Computed values

SnSi5C6 [Cm], -1.2% biaxial strain in the (001) plane / GFN1-xTB (tight binding) / atomic volume: 11.4 Å³ per atom
CsSrBr3 [P1], at 1 GPa / DFT-PBE / theoretical electronic band gap: 4.30 eV
L10 CuNi, under biaxial strain of -2.4% in the (001) plane / EAM (force field) / lowest ω_opt(Γ) (< 0 if imaginary): 175.9 1/cm
rhombohedral manganese selenide (MnSe) [R3̄m], under biaxial strain of +0.75% in the (0001) plane / AM05+U / max. atomic spin moment ms: 4.473 Bohr magnetons
cubic YBO₃ [Pm3̄m] / DFT-PBE / theoretical minimum vertical band gap: 3.559 eV
monoclinic CoGe₂NiSi₄ [Pm] / MACE-MPA-0 (machine-learned potential) (remark: without LO-TO splitting) / highest optical phonon frequency at Γ: 354 1/cm
hexagonal niobium chromium silicide (NbCrSi) [P6̄2m], -0.8% [112̄0] uniaxial strain / DFT-PBE / a: 6.634 Å / cell length c: 3.327 Å / theoretical density: 6.827 g/cm^3 / average nearest-neighbor distance ⟨dNN⟩: 2.476 Å / d_min(Cr–first shell): 2.360 Å / maximum first-shell Cr–neighbour separation r_max: 2.922 Å; vs experiment: unstrained NbCrSi (Fe2P type, P-62m): a = 6.597, c = 3.354 Å, density = 6.6 g/cm³ (direct density measurement)
hexagonal ordered W₀.₅Mo₀.₅S₂ [P6̄m2], [11̄00]–[0001] shear strain: +1.8% / DFT (LDA) / hole effective mass mh* harmonically averaged over directions: 0.686 m₀ / ΔE vs. the undeformed cell: 0.365 meV per atom / τ: 0.369 GPa
rhombohedral zinc tin sulfide (ZnSnS₃) [R3̄] / PBE+D3(BJ) / formation energy from the elements: -0.59 eV per atom
monoclinic lithium vanadium oxide (Li₃V₆O₁₃) [C2/m] / DFT (r2SCAN) / magnetic moment per atom: 0.32 μ_B/atom
rhombohedral lead cadmium tin telluride (PbCdSnTe₄) [R3m] / rev-vdW-DF2 / formation energy from the elements: -0.22 eV per atom
4H-SiC, +1% [0001] uniaxial strain, lateral dimensions fixed / DFT-PBEsol / low-frequency dielectric constant: 10.7; vs experiment: unstrained SiC (4H, P63mc): static permittivity = 10.2
tetragonal TiVFe₂ intermetallic [P4/mmm], under biaxial strain of +2% in the (001) plane / MACE-MPA-0 (machine-learned potential) / atomic volume: 12.7 Å³ per atom
Mn2Cu3 [I4/mmm] / DFT-PBEsol / N(E) within ~0.2 eV of EF: 0.628 states/eV per atom / DOS spin polarization near EF: -42.02 % / max. atomic spin moment ms: 3.453 Bohr magnetons
CO2 [P6422] / MACE-MPA-0 (machine-learned potential) / atomic volume: 8.6 Å³ per atom; vs experiment: CO2 (Pa-3): volume = 14.82 Å³/atom (150 K, diffraction)
hexagonal niobium indium carbide (Nb₄InC₃) [P6₃/mmc], -0.8% [0001] uniaxial strain / SevenNet-l3i5 (machine-learned potential) / ΔE vs. the undeformed cell: 0.782 meV per atom / axial stress under uniaxial loading (tensile positive): -2.294 GPa
hexagonal manganese nickel phosphide (MnNiP) [P6̄2m], +1.6% (0001) biaxial strain, out-of-plane dimension fixed / PBE+rVV10L / N(E) within ~0.2 eV of EF: 0.711 states/eV per atom / DOS spin polarization near EF: -48.61 % / max. atomic spin moment ms: 2.523 Bohr magnetons
rhombohedral yttrium aluminum gallium oxide (Y₂AlGaO₆) [R3] / MACE-MPA-0 (machine-learned potential) / modulus of rigidity (Hill average): 67.44 GPa / polycrystalline Young's modulus (Hill): 177.9 GPa / elastic constant C11: 281.7 GPa / elastic constant C12: 132.4 GPa / elastic constant C13: 111.0 GPa / elastic constant C33: 220.7 GPa
t-Te / DFT (r2SCAN) / atomic volume: 36.1 Å³ per atom; vs experiment: volume = 34.00 Å³/atom (diffraction)
hexagonal ordered W₀.₅Mo₀.₅N [P6₃/mmc], under biaxial strain of +1.5% in the (0001) plane / DFT-PBE / theoretical electronic band gap: 0.00 eV
Ta2O5 [Cmmm], +4.5% uniaxial strain along [001] / DFT (LDA) / theoretical electronic band gap: 1.82 eV; vs experiment: unstrained Ta2O5 (phase not stated): band gap = 4.2 eV (300 K)
alpha-quartz BeF₂ [P3₁21], under biaxial strain of +0.75% in the (0001) plane / MACE-MPA-0+D3(BJ) (machine-learned potential) / lowest ω_opt(Γ) (< 0 if imaginary): 89.16 1/cm
cubic ScAg intermetallic [Pm3̄m], same cell size and shape as LaAg / DFT (r2SCAN) / average nearest-neighbor distance ⟨dNN⟩: 3.305 Å / ⟨d⟩ from the Sc site to its 8 NNs: 3.305 Å
PdCo2RuGe2 [P-6m2], at 10 GPa / DFT-PBE / ΔV/V: -5.320 %
monoclinic Pd₇Ga₃ intermetallic [C2/m], under biaxial strain of -2% in the (001) plane / DFT (r2SCAN) / N(E) within ~0.2 eV of EF: 0.262 states/eV per atom / ΔE vs. the undeformed cell: 8.846 meV per atom / half-trace of the in-plane stress tensor (compression negative): -4.893 GPa
CoNiSi4 [P4/mmm], +1.5% uniaxial strain along [100] / GFN1-xTB (tight binding) / atomic volume: 14.2 Å³ per atom
rutile NiF₂, +1.6% (001) biaxial strain, out-of-plane dimension fixed / DFT (r2SCAN) (remark: doubtful) / hole effective mass mh* harmonically averaged over directions: 6.529 m₀
monoclinic potassium sodium chromium selenide (KNaCr₂Se₄) [C2/m], magnetic moments reversed on every other (001) plane / DFT-PBEsol / magnetic moment per atom: 0.00 μ_B/atom
IrMnCoSi [F-43m] / vdW-DF-cx (remark: doubtful) / N(E) within ~0.2 eV of EF: 0.259 states/eV per atom / DOS spin polarization near EF: 92.60 %
tetragonal hafnium tin oxide (Hf₃SnO₈) [I4̄2m] / SevenNet-l3i5 (machine-learned potential) / atomic volume: 11.5 Å³ per atom
orthorhombic ordered Nb₀.₇₅Ta₀.₂₅O₂ [C222], [100]–[001] shear strain: +0.75% / PET-MAD-S 1.6 (machine-learned potential) / ΔE vs. the undeformed cell: 0.456 meV per atom / τ: 1.636 GPa
cubic titanium oxide (TiO₂) [Fd3̄m], under biaxial strain of +1.2% in the (001) plane / LAK / ΔE vs. the undeformed cell: 1.566 meV per atom / half-trace of the in-plane stress tensor (compression negative): 0.892 GPa